CsFeH3CP2O10 (P21/c): theory against experiment

Volume
- calculated, r²SCAN+U+rVV10: 12.73 Å³/atom
- lab: 12.91 Å³/atom (295 K, diffraction)